First-principles data

monoclinic FeTa2O6 (space group P2, #3)
functional: r²SCAN+U
volume: 11.7 A^3/atom
measured: FeTa2O6 (P42/mnm): volume 11.58 Å³/atom (diffraction)

orthorhombic KSiF5 (space group Imm2, #44)
functional: r²SCAN
hole effective mass along the a axis: 9.1 m_0
hole effective mass along the b axis: 21 m_0